{"compound": "VFeCoSi", "space_group": "P4222", "method": "DFT (PBEsol)", "energy of formation [eV per atom]": -0.4}
{"compound": "C17H15NO4", "space_group": "No. 1", "method": "DD-RSH-CAM", "calculated band gap [eV]": 5.3}
{"compound": "Cd2HgSe2Te", "space_group": "No. 156", "method": "DFT-LDA", "energy of formation [eV per atom]": -0.4}
{"compound": "C6N6O3", "space_group": "No. 14", "system": "at 6 GPa", "method": "HSE06+D3(BJ)", "volume [Å³ per atom]": 10, "experiment": "C6N6O3 (P21/c) at ambient pressure: volume 13.90 Å³/atom (293 K, diffraction)"}
{"compound": "ZnCu2GeSe4", "space_group": "I-4", "method": "DFT (PBEsol)", "volume [Å³ per atom]": 21, "experiment": "ZnCu2GeSe4 (I-42m): volume 21.73 Å³/atom (diffraction)"}
{"compound": "In3AlN2Sb2", "space_group": "Pmm2", "method": "DFT (PBEsol)", "volume [Å³ per atom]": 22}
{"compound": "CdMg2S4Zn", "space_group": "No. 156", "method": "DFT (PBEsol)", "calculated band gap [eV]": 1.9}
{"compound": "AsCaMn", "space_group": "No. 129", "system": "at 4.5 GPa", "method": "DFT (PBEsol)", "net moment [μB per atom]": 0.7}
{"compound": "AsBiP4Y6", "space_group": "No. 12", "system": "uniaxial strain ε = +1.6% along [001]", "method": "LDA (VWN)", "calculated band gap [eV]": 0.0}
{"compound": "scheelite-type O4SrW", "system": "uniaxial strain ε = -3% along [110]", "method": "AK13", "calculated smallest direct gap [eV]": 4.972}
{"compound": "GeNO2Sc", "space_group": "No. 74", "method": "hybrid DFT (HSE06)", "calculated smallest direct gap [eV]": 2.507, "hole mass (harmonic mean over directions) [m_e]": 0.714}
{"compound": "C7H9NO2S", "space_group": "P1", "system": "at 3 GPa", "method": "r²SCAN+D3(BJ)", "remark": "doubtful: the cell isn't fully relaxed", "hole mass (harmonic mean over directions) [m_e]": 2.380}
{"compound": "Au8Zn2In", "space_group": "C2/m", "method": "MACE-MPA-0 (machine-learned potential)", "lowest optical phonon at the zone centre (negative if imaginary) [cm⁻¹]": 32.14}
{"compound": "Ir5Ni7", "space_group": "No. 156", "method": "DFT (r2SCAN)", "remark": "doubtful", "net moment [μB per atom]": 0.6}
{"compound": "Cu4ZnZr", "space_group": "No. 216", "method": "HSE12", "lowest optical phonon at the zone centre (negative if imaginary) [cm⁻¹]": 99.27}
{"compound": "MgAg2MnO4", "space_group": "P2/m", "system": "-2.25% biaxial strain in the (001) plane, other dimensions held", "method": "DFT (r2SCAN)", "net moment [μB per atom]": 0.4}